With r2SCAN+D3(BJ)-ATM, we obtain for GaAlNP in Pmc2₁, orthorhombic a volume per atom of 15.0 Å3/atom.

With PBEsol, we obtain for Pd₈In intermetallic in I4/mmm, tetragonal a volume per atom of 15.0 Å3/atom.

With PET-OMat-S (machine-learned potential), we obtain for HfTiNbSn intermetallic in P4mm, tetragonal a volume per atom of 19.7 Å3/atom.

With r2SCAN+rVV10, we obtain for In2ZrSe3 in P21/m a volume per atom of 27.1 Å3/atom.

With MACE-MPA-0 (machine-learned potential), we obtain for tungsten nitride (WN₂) in P6₄22, hexagonal a volume per atom of 21.3 Å3/atom. In experiments on WN2 (R-3m), the volume is 13.18 Å³/atom (diffraction).

Calculations on RuCu₄Ni₄ intermetallic in I4/mmm, tetragonal with r2SCAN yield a volume per atom of 11.4 Å3/atom.

Calculations on In5Se in Cm with MACE-MPA-0 (machine-learned potential) yield a volume per atom of 28.2 Å3/atom.

With GFN1-xTB (tight binding), we obtain for niobium molybdenum selenide (NbMoSe₄) in Cm, monoclinic (remark: doubtful: it relaxed to a cell whose proportions differ from the given one's by over 8%) a volume per atom of 18.6 Å3/atom.

Calculations on LaY4Se5 in R-3m with r2SCAN+D3(BJ) yield a volume per atom of 24.4 Å3/atom.

With MS2, we obtain for molybdenum tungsten silicide (Mo₅WSi₂) in P4̄m2, tetragonal a volume per atom of 14.5 Å3/atom.

With LDA, we obtain for RhAl₂Cu₂ intermetallic in P4/m, tetragonal a volume per atom of 12.5 Å3/atom.

Calculations on lanthanum ruthenium germanide (LaRu₂Ge₂) in I4/mmm, tetragonal with r2SCAN+SOC yield a volume per atom of 18.8 Å3/atom.

Calculations on Ag₃TeS₃ in P2₁/m, monoclinic with r2SCAN+SOC yield a volume per atom of 23.3 Å3/atom.

Calculations on anti-Ruddlesden-Popper Na₄OI₂ with r2SCAN+D4 yield a volume per atom of 24.2 Å3/atom. Experimentally, Na4OI2 (I4/mmm) has a volume of 25.03 Å³/atom (diffraction).

Calculations on K₄Ag₂SbBi in Amm2, orthorhombic with N12 yield a volume per atom of 35.2 Å3/atom.

With SevenNet-l3i5+D3(BJ) (machine-learned potential), we obtain for AgSbOS in P4/nmm, tetragonal a volume per atom of 16.6 Å3/atom.

Calculations on AgAl intermetallic in P6₃/m, hexagonal with PBEsol yield a volume per atom of 17.6 Å3/atom. Measurements on AgAl (R-3m) find a volume of 17.18 Å³/atom (diffraction).

Calculations on cadmium tin oxide (CdSn₅O₆) in Pm, monoclinic with r2SCAN+D3(BJ) yield a volume per atom of 17.0 Å3/atom.

Calculations on Pt₂Ni₃ intermetallic in I4/mmm, tetragonal with r2SCAN yield a volume per atom of 12.6 Å3/atom.

With PBEsol, we obtain for TaWNb₂Si₄P₄ in I4mm, tetragonal a volume per atom of 14.6 Å3/atom.

Calculations on AlB2-type CrB₂ in P6/mmm, hexagonal with PBEsol yield a volume per atom of 7.4 Å3/atom. Experiment gives CrB2 (P6/mmm) a volume of 7.82 Å³/atom (diffraction).

With MACE-MPA-0 (machine-learned potential), we obtain for NiCu₂AgAl intermetallic in Pm, monoclinic a volume per atom of 13.7 Å3/atom.

Calculations on CdZn₃SeTe₃ in Cm, monoclinic with HSE06 yield a volume per atom of 28.9 Å3/atom.

With r2SCAN, we obtain for cesium vanadium nitride (CsVN₂) in Fd3̄m, cubic a volume per atom of 18.1 Å3/atom.